| Compound | Space group | System | Theory | Remark | Result | lab value |
|---|---|---|---|---|---|---|
| BaSr2Nb3O9 | P4/mmm | - | rev-vdW-DF2 | doubtful | density of states within about 0.4 eV of the Fermi level 0.245 states/eV per atom | - |
| Hf2ZrNbO8 | Amm2 | +1.5% uniaxial strain along [100] | DFT (PBE) | doubtful | density of states within about 0.4 eV of the Fermi level 0.304 states/eV per atom | - |
| Ti2ZrNbGe2Si6 | C222 | +0.8% (010) biaxial strain | DFT (PBEsol) | - | density of states within about 0.4 eV of the Fermi level 0.292 states/eV per atom; energy relative to the unstrained cell 1.761 meV/atom; mean in-plane stress, positive in tension 2.407 GPa | - |
| AuNi3Sn4 | Pmma | - | r2SCAN meta-GGA | - | density of states within about 0.4 eV of the Fermi level 0.462 states/eV per atom | - |
| MnB2 | P6/mmm | +2.25% (0001) biaxial strain | DFT (PBEsol) | - | density of states within about 0.4 eV of the Fermi level 0.262 states/eV per atom; largest spin moment on one atom 2.180 μB; mean in-plane stress, positive in tension 13.60 GPa | unstrained MnB2 (P6/mmm): ordered moment = 2.6 μB (powder, for Mn, neutron diffraction) |
| TeMoO6 | P2_1/m | with the lattice vectors of WMoO6 | r2SCAN meta-GGA | doubtful | density of states within about 0.4 eV of the Fermi level 0.135 states/eV per atom | - |
| RuCo2NiSi8 | C2/m | +0.5% (010) biaxial strain | DFT (PBEsol) | doubtful: the average over energy may be far from the value at the Fermi level itself, and can even change the other way | density of states within about 0.4 eV of the Fermi level 0.373 states/eV per atom | - |
| CoNiSi4 | C2/m | +3% (001) biaxial strain | DFT-LDA | doubtful: the average over energy may be far from the value at the Fermi level itself, and can even change the other way | density of states within about 0.4 eV of the Fermi level 0.204 states/eV per atom | - |
| Co2NiSi6 | Fmmm | - | r2SCAN meta-GGA | - | density of states within about 0.4 eV of the Fermi level 0.257 states/eV per atom | - |
| ZrTiSi4 | C2/m | +1.6% biaxial strain in the (100) plane | vdW-DF-cx | - | density of states within about 0.4 eV of the Fermi level 0.281 states/eV per atom | - |
| Cr2CN | R-3m | treated as non-magnetic | r2SCAN meta-GGA | - | density of states within about 0.4 eV of the Fermi level 1.287 states/eV per atom; energy relative to the ferromagnetic start 634.2 meV per Cr atom | - |
| IrCo | R-3m | - | r2SCAN meta-GGA | - | density of states within about 0.4 eV of the Fermi level 1.130 states/eV per atom; largest spin moment on one atom 1.947 μB | - |
| PdS2 | Pa-3 | with the lattice vectors of PdSe2 | DFT (PBE) | - | density of states within about 0.4 eV of the Fermi level 0.629 states/eV per atom | - |
| RuNb4VN6 | P3m1 | - | r2SCAN meta-GGA | - | density of states within about 0.4 eV of the Fermi level 0.522 states/eV per atom | - |
| Co3NiSi8 | C2/m | +1% (001) biaxial strain | DFT (PBE) | - | density of states within about 0.4 eV of the Fermi level 0.270 states/eV per atom; energy relative to the unstrained cell 2.131 meV/atom; mean in-plane stress, positive in tension 2.521 GPa | - |
| TaNb5CN5 | P3m1 | - | DFT (PBE) | - | density of states within about 0.4 eV of the Fermi level 0.439 states/eV per atom | - |